First-principles data

crystal  space group  system  theory  remark  result  experiment
La₃Co  Pnma, no. 62  -  SevenNet-0 (machine-learned potential)  -  E_f -0.14 eV atom⁻¹  -
LaVO4  P21/c  In substituting for V, 1 in 4  GGA-PBEsol  -  total magnetic moment per cell 2 μB; maximum atom-resolved spin moment 0.774 μB  -
Y₆CSe₃S₂(010)  C2/m, no. 12  5.8 Å film  BEEF-vdW  doubtful: it includes the strain energy of another functional's geometry  surface energy γ 0.94 J/m2  -
Ni₅GeS₂  I4/mmm, no. 139  -  HSE  -  N(E) within ~0.2 eV of EF 0.448 states/eV per atom  -
Hf3Ge2  P4/mbm  Au substituting for Hf (6-fold site), 1 in 18  OFR2  doubtful: it includes the strain energy of another functional's geometry  energy of substitution 2.48 eV  -
Sc₄SnC₂Se  P-6m2, no. 187  neutral selenium on the tin site, 32-atom cell, from the pure elements  TM  doubtful: it includes the strain energy of another functional's geometry  formation energy -0.61 eV  -
Cd₄STe₃  Pmn2₁, no. 31  -  HSE  doubtful: it includes the strain energy of another functional's geometry  E_f -0.61 eV atom⁻¹  -
Mn₃N₂(0001)  R-3c, no. 167  9.1 Å film  r²SCAN  -  vacuum work function 4.84 eV  -
Y₂Ge₃  Immm, no. 71  -  r²SCAN  -  atomic volume 21.8 Å3/atom  -
Ag₇Cu₃(110)  P4/mmm, no. 123  8.1 Å film  r2SCAN+SOC  -  vacuum work function 4.23 eV  -
Ni₅PdFe₂  I4/mmm, no. 139  -  GGA-PBEsol  -  magnetic moment per atom 1.17 μ_B/atom  -
Sc₄Ir₃  R-3m, no. 166  -  r²SCAN  -  cell parameter a 4.517 Å; unit-cell parameter c 22.11 Å  -
WMoGe₂Si₂  Amm2, no. 38  neutral vacant molybdenum site, 36-atom cell  MS1  -  N(E) within ~0.4 eV of EF 0.154 states/eV per atom  -
CaF2  Fm-3m  -  B1WC  -  theoretical widest band gap in the vicinity of the Fermi level 9.085 eV; theoretical E_gap (HOMO-LUMO) 9.085 eV  band gap 12.0 eV
La6Bi3SbTe2  C2/m  neutral Bi vacancy (site 2 of 2), 36-atom cell  HSE  -  N(E) within ~0.4 eV of EF 0.359 states/eV per atom  -
Zr₂AuAg  P4mm, no. 99  neutral interstitial carbon atom, 32-atom cell  r2SCAN+SOC  -  N(E) within ~0.4 eV of EF 0.535 states/eV per atom  -
CsNaMg₂Sb₂  P4mm, no. 99  antimony-site bismuth (site 2 of 2), 1 in 8  r2SCAN-L  doubtful: it includes the strain energy of another functional's geometry  energy of substitution 0.45 eV  -
Ca₄MgAg₅  P4/mmm, no. 123  magnesium-site tin, 1 in 4  r²SCAN  -  cell parameter a 3.626 Å; unit-cell parameter c 18.06 Å; average of the 8 shortest interatomic distances from the doping site 3.030 Å; volumetric strain based on volume per atom 0.433 %  -
BaMgAg2In2  P-3m1  Pb substituting for In, 25% Pb  r²SCAN  -  N(E) within ~0.4 eV of EF 0.448 states/eV per atom  -
YRh₄Ge₂  P4₂/mnm, no. 136  -  HSE  -  N(E) within ~0.4 eV of EF 0.448 states/eV per atom  -
SrPt₂In₃(110)  Cmcm, no. 63  20.2 Å film  r2SCAN+SOC  doubtful  N(E) within ~0.2 eV of EF 0.380 states/eV per atom  -
Bi₂AsS₂(010)  C2/m, no. 12  6.1 Å film  HSE  -  surface energy γ 0.53 J/m2  -
Pb2UCoO6  Fm-3m  -  GGA-PBEsol  doubtful  atomic volume 13.5 Å3/atom  -
BeNaAgSiSe4  I-4  -  r²SCAN  -  E_f -0.70 eV atom⁻¹  -